formula, space group, case, observed, functional, volume [A^3/atom]
ZrTi3Si4, Pmmm, -, -, DFT-LDA, 14.6
Y₃ScIn₂N₆, "Pmmm, no. 47", +1% biaxial strain in the (001) plane, -, r2SCAN meta-GGA, 13.8
YB6, Pm-3m, -, -, DFT-LDA, 9.4
Cr₂As, "P4/nmm, no. 129", -, volume 13.64 Å³/atom (diffraction), DFT-LDA, 12.3